We ran r2SCAN meta-GGA on SrPtSnSiGe (P4mm, #99) (1/1 superlattice) and found that its calculated electronic band gap is 0.0 eV.
We ran rSCAN on Mo₄Ir₂PtAg (Pmm2, #25) and found that its calculated electronic band gap is 0.0 eV.
We ran BEEF-vdW on HfZrAl₃ (Cc, #9) (2/2 superlattice) and found that its calculated electronic band gap is 0.0 eV.
When LaYTa2O8 (Cm) (2 + 2 superlattice) is calculated with HSE06 hybrid DFT, the calculated electronic band gap is 4.9 eV.
We ran HSE06 hybrid DFT on Zn₂Si (Fm3̄m, #225) and found that its calculated electronic band gap is 0.0 eV.
When NbMoS4 (R3m) (2 + 2 superlattice) is calculated with HSE06+D3(BJ), the calculated electronic band gap is 0.0 eV.
We ran GAM on BaSrOTe (Pma2, #28) (2/2 superlattice) and found that its calculated electronic band gap is 2.0 eV.
When Zn2InGaP2O2 (Pm) (1 + 1 superlattice) is calculated with WC, the calculated electronic band gap is 0.0 eV.
When ordered LiAuSe₀.₅S₀.₅ (C2/m, #12) (2/2 superlattice) is calculated with r2SCAN meta-GGA, the calculated electronic band gap is 1.2 eV.
In the lab, CdO (Fm-3m) shows an optical gap of 2.29 eV (polycrystal, direct, Burstein-shifted, electron concentration 0.9 to 1.6e20 cm-3, photocurrent quantum yield spectra). We ran HSE06+D3(BJ) on CdO (Fm-3m) and found that its calculated electronic band gap is 0.9 eV.
Experimentally, CuInSeS (alloy, I-42d) has a band gap of 1.2 eV. We ran HSE06 hybrid DFT on CuInSeS (Pmm2) (1 + 1 superlattice) and found that its calculated electronic band gap is 0.9 eV.
When Ru (P63/mmc) is measured, the band gap is 0 eV (hexagonal, a metal, no gap). When Ru is calculated with PBEsol+DMFT, the calculated electronic band gap is 0.0 eV.